Simulation summary

sanmartinite (zinc tungstate) / r2SCAN / K0 161 GPa; vs experimental value: bulk modulus 145 GPa (wolframite, powder, high-pressure x-ray diffraction)